[GGA-PBE] LiCl (space group No. 186): theoretical VBM–CBM gap = 5.9 eV [measured: LiCl (phase not stated): band gap 9.4 eV (minimum gap)]
[optB86b-vdW] InGaSe2 (space group Cm), sheet, 1 layer: theoretical VBM–CBM gap = 1.6 eV
[PBE0@PBE] HfOS (space group No. 198): theoretical VBM–CBM gap = 4.8 eV
[LDA] CdGeN₂ (11-20) surface (space group No. 160), 5.0 Å thick film: theoretical VBM–CBM gap = 0.3 eV
[GGA-PBEsol] beta-Sn₃N₄ (0001) surface (space group No. 176), 3.4 Å thick film: theoretical VBM–CBM gap = 1.2 eV [measured: bulk Sn3N4 (Fd-3m): band gap 1.6 eV (powder, soft X-ray absorption and emission spectroscopy)]
[HSE06@PBE] ordered Ge₀.₅Si₀.₅O₂ (100) surface (space group No. 31), 4.2 Å thick film: theoretical VBM–CBM gap = 1.9 eV
[HSE06@PBE] M'-YTaO4 (space group P2/c), (010) surface, 16.6 Å film: theoretical VBM–CBM gap = 6.0 eV [measured: YTaO4 (P2/c): optical gap 5.1 eV (at an unstated temperature, from absorption and luminescence, on a powder)]
[HSE06] ordered Hg₀.₅Zn₀.₅S (10-10) surface (space group No. 186), 10.2 Å thick film: theoretical VBM–CBM gap = 1.7 eV
[WC] HfSn₂, (0001) film, around 13 angstroms thick, outermost tin swapped out for lead: theoretical VBM–CBM gap = 0.0 eV
[WC] B2 LuAu (110) surface (space group No. 221), 10.0 Å thick film: theoretical VBM–CBM gap = 0.0 eV [measured: bulk LuAu (CsCl type, Pm-3m): band gap 0 eV (a metal, no gap)]
[HSE06] La₄N₃H₃ (space group No. 10): theoretical VBM–CBM gap = 2.0 eV
[revPBE+D3] ordered GaSe₀.₆₂₅S₀.₃₇₅ (space group No. 8), sheet, 2-layer slab: theoretical VBM–CBM gap = 1.9 eV
[HSE06@PBE] α-CdSO4 (space group Pmn21), (100) surface, 6.6 Å film: theoretical VBM–CBM gap = 4.6 eV
[PBE+D3(BJ)] Te₅Se (space group No. 5) (remark: doubtful: the gap is so narrow that the bands may be crossed or inverted): theoretical VBM–CBM gap = 0.1 eV
[GGA-PBE] BiSbTe (11-20) surface (space group No. 156), 8.8 Å thick film: theoretical VBM–CBM gap = 0.0 eV
[GGA-PBE] BaCa2F6 (space group Immm), (010) surface, 5.8 Å film: theoretical VBM–CBM gap = 5.1 eV
[GGA-PBEsol] HfTiO4 (space group P21212), (010) surface, 7.6 Å film: theoretical VBM–CBM gap = 2.6 eV [measured: HfTiO4 (orthorhombic, Pbcn): optical gap 3.42 eV (film, annealed, indirect allowed transition, XPS Hf:Ti 0.38:0.62, optical absorption)]
[GGA-PBE] ordered Al₂Mg₀.₅Zn₀.₅O₄ (space group No. 216): theoretical VBM–CBM gap = 4.3 eV
[r²SCAN] CsLuS₂ (space group No. 166): theoretical VBM–CBM gap = 2.4 eV
[GGA-PBEsol] B3 AgBr: theoretical VBM–CBM gap = 1.0 eV [measured: AgBr (phase not stated): band gap 2.7 eV (single crystal, 4.2 K, indirect)]
[RPBE] WS₂ (space group No. 194): theoretical VBM–CBM gap = 1.0 eV [measured: band gap 1.4 eV (2H, bulk, indirect)]
[HSE06] ordered Zr₀.₇₅Ti₀.₂₅S₂, sheet: theoretical VBM–CBM gap = 1.6 eV
[HSE06@PBE] ordered Zn₀.₇₅Cd₀.₂₅Cl₁.₅Br₀.₅ (space group No. 156): theoretical VBM–CBM gap = 4.3 eV
[r²SCAN+rVV10] Ti₂NbN₃ (space group No. 139): theoretical VBM–CBM gap = 0.0 eV